Simulation summary

We ran PBEsol0 on monoclinic Zn2As2O7 (space group C2/m, monoclinic) and found that its calculated smallest direct gap is 5.042 eV. We ran hybrid DFT (HSE06) on cubic VMnFeSn (space group F-43m, cubic) (remark: doubtful) and found that its calculated smallest direct gap is 1.537 eV. When monoclinic MgZn2Se2Te (space group Cm, monoclinic) is calculated with DFT-PBEsol, the calculated smallest direct gap is 1.379 eV. We ran DD-r2SCANH+SOC on LaScO3 (space group P-6m2) and found that its calculated smallest direct gap is 4.573 eV. As measured, LaScO3 (Pnma) has a band gap of 6.0 eV (onset of optical conductivity). We ran r2SCAN50+SOC on stannite Cu2HgGeS4 and found that its calculated smallest direct gap is 3.680 eV. Experimentally, Cu2HgGeS4 (high-temperature orthorhombic, Pmn21) has a band gap of 1.6 eV. We ran DD-r2SCANH on tetragonal NOClF4 (space group I4cm, tetragonal) (under 3 GPa) and found that its calculated smallest direct gap is 5.716 eV. We ran hybrid DFT (HSE06) on monoclinic GaSiTe3 (space group C2/m, monoclinic) and found that its calculated smallest direct gap is 0.838 eV. When tetragonal In2Al3Sb5 (space group I-4m2, tetragonal) (under 1 GPa) is calculated with EV93, the calculated smallest direct gap is 1.198 eV. When monoclinic CdHgZn2S4 (space group Cm, monoclinic) (under 4 GPa) is calculated with hybrid DFT (HSE06), the calculated smallest direct gap is 2.147 eV. We ran DFT (LDA) on orthorhombic AlNbO4 (space group Cmmm, orthorhombic) (ε_biax = -1% in the (100) plane) and found that its calculated smallest direct gap is 1.424 eV. We ran B3PW91 on tetragonal Be2SeTe (space group I-42d, tetragonal) (ε_biax = +2.25% in the (100) plane) and found that its calculated smallest direct gap is 3.489 eV. When LaNbO4 (space group I41/a) (+1.5% uniaxial strain along [001]) is calculated with hybrid DFT (HSE06), the calculated smallest direct gap is 5.869 eV. Experimentally, unstrained LaNbO4 (monoclinic fergusonite, C2/c) has a band gap of 4.35 eV (powder, UV-vis diffuse reflectance). We ran DFT-PBEsol on CaMgS2 (space group P4/mmm) (+1.2% biaxial strain in the (001) plane) and found that its calculated smallest direct gap is 2.200 eV. When rhombohedral Y3ScO6 (space group R-3, rhombohedral) is calculated with DSH, the calculated smallest direct gap is 7.557 eV. We ran r2SCAN+rVV10 on CaMgK2I6 (space group Pm) (on the lattice of CaMgTl2I6) and found that its calculated smallest direct gap is 3.485 eV. When monoclinic Pb3Hg2Se3Te2 (space group Cm, monoclinic) (in the Cd3Hg2Se3Te2 lattice) is calculated with DFT-PBEsol, the calculated smallest direct gap is 0.845 eV.